DFT results

VFe14Ga [Cmmm] was studied in r²SCAN + SOC, where its spin magnetisation equals 2.07 T. orthorhombic intermetallic Ti6Mn5Ru [Immm] was studied in r²SCAN + SOC, where its spin magnetisation equals 0.30 T. Within r²SCAN + SOC, orthorhombic intermetallic Mn6FeCo5 [Immm] is found to have a spin magnetisation of 1.89 T. monoclinic potassium titanium vanadium bromide KTiVBr6 [C2/c] was studied in r²SCAN + SOC, where its spin magnetisation equals 0.17 T. cubic intermetallic Fe2IrGa [F-43m] was studied in r²SCAN + SOC, where its spin magnetisation equals 1.26 T. Within r²SCAN + SOC, CsCl-type VFe is found to have a spin magnetisation of 0.37 T. Measurements on VFe (Pm-3m) find a saturation moment per atom of 0.41 μB (saturation magnetisation). Within r²SCAN + SOC, TiMnAs [Pnma] is found to have a spin magnetisation of 0.55 T. Within r²SCAN + SOC, trigonal intermetallic Co2Pd [P-3m1] is found to have a spin magnetisation of 1.28 T. cubic intermetallic VMnFe6 [Pm-3] was studied in r²SCAN + SOC, where its spin magnetisation equals 1.34 T. rhombohedral Mn4GeS8 [R-3m] was studied in r²SCAN + SOC, where its spin magnetisation equals 0.66 T. Within r²SCAN + SOC, tetragonal cobalt iron protactinium oxide CoFePaO6 [P4_2nm] is found to have a spin magnetisation of 0.68 T. V5Mn4Co [P4/mmm] was studied in r²SCAN + SOC, where its spin magnetisation equals 0.10 T. Ca2Fe5B4 [Fmmm] was studied in r²SCAN + SOC, where its spin magnetisation equals 0.36 T. Within r²SCAN + SOC, cubic intermetallic NbV4Sn [F-43m] is found to have a spin magnetisation of 0.12 T. cubic intermetallic FeCo7 [Im-3m] was studied in r²SCAN + SOC, where its spin magnetisation equals 2.14 T. Within r²SCAN + SOC, cubic chromium vanadium selenide CrV4Se8 [F-43m] is found to have a spin magnetisation of 0.42 T. tetragonal intermetallic TiV2Mn3 [P4/mmm] was studied in r²SCAN + SOC, where its spin magnetisation equals 0.18 T. Within r²SCAN + SOC, cubic intermetallic Mn3Ni9Ga3Al [Pm-3m] is found to have a spin magnetisation of 0.95 T. cubic intermetallic YMnCo4 [F-43m] was studied in r²SCAN + SOC, where its spin magnetisation equals 1.38 T. tetragonal intermetallic CrMnNi2 [I-4m2] was studied in r²SCAN + SOC, where its spin magnetisation equals 0.25 T. trigonal CsGd(SeO4)2 [P-3] was studied in r²SCAN + SOC, where its spin magnetisation equals 0.35 T. Within r²SCAN + SOC, hexagonal calcium manganese germanide CaMnGe3 [P6_3/mmc] is found to have a spin magnetisation of 0.32 T. cubic intermetallic FeRhPtCu [F-43m] was studied in r²SCAN + SOC, where its spin magnetisation equals 0.97 T. tetragonal manganese zinc nitride Mn7ZnN2 [P4/mmm] was studied in r²SCAN + SOC, where its spin magnetisation equals 1.11 T. tetragonal zirconium iron silicide ZrFeSi [P4/nmm] was studied in r²SCAN + SOC, where its spin magnetisation equals 0.59 T. Within r²SCAN + SOC, cubic intermetallic HfVIrAl [F-43m] is found to have a spin magnetisation of 0.55 T. Within r²SCAN + SOC, Co10GaB3 [Fm-3m] is found to have a spin magnetisation of 1.04 T. ScMnPdPt [F-43m] was studied in r²SCAN + SOC, where its spin magnetisation equals 0.83 T. cubic sodium chromium hydride Na6CrH8 [Fm-3m] was studied in r²SCAN + SOC, where its spin magnetisation equals 0.23 T. Within r²SCAN + SOC, cubic nickel ruthenium selenide Ni8RuSe8 [Fm-3m] is found to have a spin magnetisation of 0.06 T. cubic iron germanide Fe3Ge [Pm-3m] was studied in r²SCAN + SOC, where its spin magnetisation equals 1.85 T. Experimentally, it has a saturation moment per atom of 1.65 μB (cubic). orthorhombic intermetallic Fe5ZnAl6 [Cmmm] was studied in r²SCAN + SOC, where its spin magnetisation equals 0.24 T.